First-principles data

In experiments on Li6TeO6 (R-3), the volume is 9.70 Å³/atom (diffraction). We ran PBE on Li6TeO6 (lithium orthotellurate) (space group R-3) and found that its volume per atom is 10.2 Å^3/atom.

We ran PBE on Mo2WZr3N6 (space group P3m1) (P = 5 GPa) and found that its volume per atom is 11.1 Å^3/atom.

When Ni2PtFe (space group Pmm2) (-1.5% isotropic strain within the (001) plane) is calculated with EAM (force field), the volume per atom is 11.6 Å^3/atom.

When HfTiC2 (space group P4/mmm) is calculated with PBE, the volume per atom is 11.5 Å^3/atom.

When Co8TiNb2Ta (space group P3m1) (+1.5% strain applied along the [0001] axis) is calculated with PET-OMat-S (machine-learned potential), the volume per atom is 12.6 Å^3/atom.

Measurements on unstrained Sn2F3I (Cmcm) find a volume of 22.97 Å³/atom (diffraction). We ran PET-MAD-S 1.6 (machine-learned potential) on Sn2F3I (space group Cmcm) (+0.5% uniaxial strain along [100]) and found that its volume per atom is 23.0 Å^3/atom.

When WAl5 (space group P6322) is calculated with LAK, the volume per atom is 15.1 Å^3/atom.

When CuNi2Co (space group C2/m) (-1% isotropic strain within the (001) plane) is calculated with PET-OMat-S (machine-learned potential), the volume per atom is 10.9 Å^3/atom.

We ran PET-OMAD-S (machine-learned potential) on Sr2AgCBr (space group P4/mmm) and found that its volume per atom is 24.3 Å^3/atom.

When W4N3 (space group I4/mmm) (P = 8 GPa) is calculated with PET-OMAD-S (machine-learned potential), the volume per atom is 10.7 Å^3/atom.

When MoW2O9 (space group Cmmm) (-0.8% strain applied along the [001] axis) is calculated with PET-MAD-S 1.6 (machine-learned potential), the volume per atom is 14.8 Å^3/atom.

We ran GFN1-xTB (tight binding) on Al7PAs6 (space group Imm2) and found that its volume per atom is 21.6 Å^3/atom.